First-principles data

1. Lu-Pd-Sn compound LuPd$_{2}$Sn (space group Fm$\bar{3}$m): PBEsol calculated bandgap energy 0.0 eV [experiment: band gap 0 eV (a metal, no gap)]
2. zinc-blende GaAs (space group F-43m): PBE volume 24 Å3/atom [experiment: volume 22.59 Å³/atom (diffraction)]
3. Rb (space group Im$\bar{3}$m): r²SCAN electron-phonon coupling parameter 0.098, 300 K electron mean free path 52.78 nm
4. D022 TaAl$_{3}$, under biaxial strain of -1.2% in the (110) plane: PBEsol unit-cell parameter a 3.814 Å, lattice parameter c 8.399 Å, crystal density 7.121 g/cm3, nearest-neighbor distance averaged over all atoms 2.675 Å, shortest center-to-vertex distance in the Ta coordination polyhedron 2.675 Å, distance from tantalum to the furthest atom in its first coordination sphere 2.836 Å [experiment: unstrained TaAl3 (D0_22, I4/mmm): a = 3.851, c = 8.558 Å; unstrained TaAl3 (I4/mmm): density 7.02 g/cm³ (298 K)]
5. aluminum hydride AlH$_{3}$ (space group R$\bar{3}$c), under biaxial strain of -0.75% in the (0001) plane: PBE energy relative to the unstrained structure 0.270 meV atom⁻¹, average of the two in-plane principal stresses (tension taken as positive) -0.393 GPa
6. LiPN$_{2}$ (space group I$\bar{4}$2d), +2% strain along the [100] axis, no transverse cell relaxation: PBEsol nearest-neighbor distance averaged over all atoms 1.762 Å, shortest center-to-vertex distance in the Li coordination polyhedron 2.108 Å, distance from lithium to the furthest atom in its first coordination sphere 2.110 Å
7. ordered Cs$_{0.75}$K$_{0.25}$Cl (space group Pm$\bar{3}$m): PBEsol heat of formation -2.0 eV/atom
8. hafnium titanium carbide HfTiC (space group R3m): PW91 density of states within about 0.2 eV of the Fermi energy 0.583 states/eV per atom, Fermi-surface average of v$_{F}$ 3.225 10⁵ m/s, direction-averaged ω$_{p}$ 3.742 eV, intraband plasma frequency ω$_{p}$ (E ∥ ab) 4.018 eV, intraband plasma energy for polarisation parallel to the c axis 3.119 eV, ρ$_{0λ}$ averaged over transport directions 13.24 10⁻¹⁶ Ω m²
9. PbHgO2 (space group R-3m): PBEsol Hill shear modulus 10.80 GPa, isotropic Young's modulus in the Voigt–Reuss–Hill (VRH) scheme 30.59 GPa, second-order elastic constant C$_{11}$ 64.12 GPa, second-order elastic constant C$_{12}$ 38.01 GPa, second-order elastic constant C$_{13}$ 64.43 GPa
10. ordered AlP$_{0.5}$As$_{0.5}$ (space group P$\bar{4}$m2), under biaxial strain of +3% in the (001) plane: PBEsol v$_{t}$ (polycrystal) 3.737 km s⁻¹, Debye characteristic temperature from elastic data 439.6 K
11. ordered Sc$_{0.5}$Al$_{0.5}$N (space group P3m1): PBEsol (remark: without LO-TO splitting) maximum zone-center phonon frequency (no LO-TO splitting) 745 cm-1
12. tantalum titanium carbide Ta$_{3}$TiC$_{4}$ (space group P4/mmm): PBEsol unit-cell parameter a 3.121 Å, lattice parameter c 8.822 Å, crystal density 12.35 g/cm3, nearest-neighbor distance averaged over all atoms 2.173 Å
13. Co-Ag-Al compound CoAgAl$_{3}$ (space group P3m1): PET-OMat-S (machine-learned potential) (remark: without LO-TO splitting) maximum zone-center phonon frequency (no LO-TO splitting) 345 cm-1
14. c-BAs, ε_[110] = -2.25%, uniaxial: PBEsol min. optical phonon freq. at Γ (imag. as negative) 692.9 cm-1, mean κ$_{lat}$ (T = 300 K) 1174 W/(m·K), average κ$_{L}$ at 300 K (isotopically pure) 1338 W/(m·K) [experiment: unstrained BAs (zincblende, F-43m): thermal conductivity 1200 W/(m K) (single crystal, two-step CVT growth)]
15. palladinite (PdO): PBEsol second-order elastic constant C$_{44}$ 27.41 GPa, polycrystalline Poisson's ratio ν (Hill average) 0.409, polycrystalline P-wave velocity 5.290 km s⁻¹, v$_{t}$ (polycrystal) 2.077 km s⁻¹, Debye characteristic temperature from elastic data 303.7 K
16. Ta-Mo compound TaMo$_{3}$ (space group Pm$\bar{3}$m): EAM (force field) (remark: without LO-TO splitting) maximum zone-center phonon frequency (no LO-TO splitting) 200 cm-1